Simulation summary

formula, space group, theory, remark, result, measured
titanite-type CaSi2O5, -, r2SCAN+rVV10, -, length of lattice vector a 6.326 Å; lattice constant b 8.381 Å; cell length c 6.539 Å; β 113.14 degrees, "a = 6.342 Å (single crystal, single-crystal X-ray diffraction at room pressure, on the paper's own axes)"
Lu5In3, "P6_3/mcm, No. 193", SCAN, -, length of lattice vector a 8.758 Å; cell length c 6.306 Å, -
CsCl-type CsBr, Pm-3m, DFT-PBEsol, without LO-TO splitting, top zone-centre optical mode 69 cm-1, highest zone-centre phonon 76.39 cm⁻¹ (measured phonon dispersion)
chromite (FeCr2O4), -, r2SCAN+U, -, average volume per atom 11 Å³/atom, volume 10.50 Å³/atom (diffraction)